formula & symmetry & lab value & theory & remark & result \\
\hline
ordered Ga0.5Al0.5Sb & R3m, no. 160 & - & PET-MAD-S 1.6 (machine-learned potential) & - & volume per atom 29.2 A^3/atom \\
SrCeO3 & P3m1, no. 156 & SrCeO3 (Pnma): formation enthalpy -1687 kJ/mol, or -3.497 eV/atom (298.15 K, solution calorimetry in HCl + KI) & PBE & doubtful: it includes the strain energy of another functional's geometry & formation enthalpy -3.07 eV atom⁻¹ \\